Pr3MnBi5 (P63/mcm): calculated and measured properties

Volume. Calculations give 29.69 Å³/atom with r²SCAN, 29.75 Å³/atom with PBE and 29.13 Å³/atom with r2SCAN+rVV10. In the lab it is 28.43 Å³/atom (193 K, diffraction).

Lattice constant a. Calculations give 9.693 Å with PBE. Experiment gives 9.585 Å (193 K, X-ray diffraction).

Lattice constant c. Calculations give 6.58 Å with PBE. Measurements give 6.431 Å (193 K, X-ray diffraction).